Compound	Space group	Method	Remark	ΔH_f [eV atom⁻¹]	observed
NbZr3Ti2N6	P-3m1	N12	-	-1.52	-
ZrHfNb2N4	P3m1	HSE06	-	-1.48	-
Zr4PdHg	P4/mmm	PET-OMat-S (machine-learned potential)	-	-0.33	-
YHSeS	Pm	rVV10	-	-1.31	-
WIr5	Cmmm	PBEsol	-	-0.22	-
ZrPd	P4/nmm	r2SCAN+SOC	-	-0.62	ZrPd (Cm): formation enthalpy -122.6 kJ/mol (high-temperature mixing calorimetry at 1400 K)
CaBeSi2As4	I-4	r2SCAN+rVV10	-	-0.28	-
Na2AgAsO4	I-4	rev-vdW-DF2	-	-1.41	-
Na2PtI2Br4	P-1	r2SCAN+D3(BJ)	-	-1.13	-
K2SeS	P6_3mc	r2SCAN	-	-1.11	-
PdAu2In	P4/mmm	MS0	-	-0.33	-
Co5Ga	Cmmm	PBEsol	-	-0.06	-
Ca2SbBr	P4/mmm	MACE-MPA-0 (machine-learned potential)	-	-1.43	-
Pb3ZnS3Te	Pm	rMS-RPBEl	-	-0.35	-
PdAuCoSn2	P3m1	MS1	-	-0.20	-
SrY2F8	C2/m	rev-vdW-DF2	-	-4.19	-
TaRhAgCu	F-43m	r2SCAN+rVV10	-	0.10	-
AlSnS2	I4/mcm	TM	-	-0.76	-
Al5As2Bi3	R3m	r2SCAN	-	-0.18	-
Hf2Si2SeS	P4mm	r2SCAN	-	-1.17	-
Cs2NaInBr5Cl	I4mm	r2SCAN+D3(BJ)	-	-1.86	-
InGa4P2Sb3	I-4m2	PBEsol	-	-0.16	-
Cs2MgPbSe2S2	C2	r2SCAN+SOC	-	-1.06	-
Cd3PClI2	Pm	MACE-MPA-0 (machine-learned potential)	-	-0.64	-
ScHfCu4	P4/mmm	SOGGA	-	-0.19	-
Cd4SSe2Te	P-4m2	mBEEF	-	-0.65	-
Zr3Mo	P4/nmm	MACE-MPA-0 (machine-learned potential)	-	0.03	-
AsTe2	C2/m	PBEsol+D3	doubtful: it includes the strain energy of another functional's geometry	0.06	-
BiSbTe3	P21/m	PET-OMAD-S (machine-learned potential)	-	-0.13	-
NiCu	Pm-3m	HSE06	-	0.16	-
NbNiSi	Imma	r2SCAN	-	-0.69	-
CaSn2S3	I4/mmm	LDA	-	-1.12	-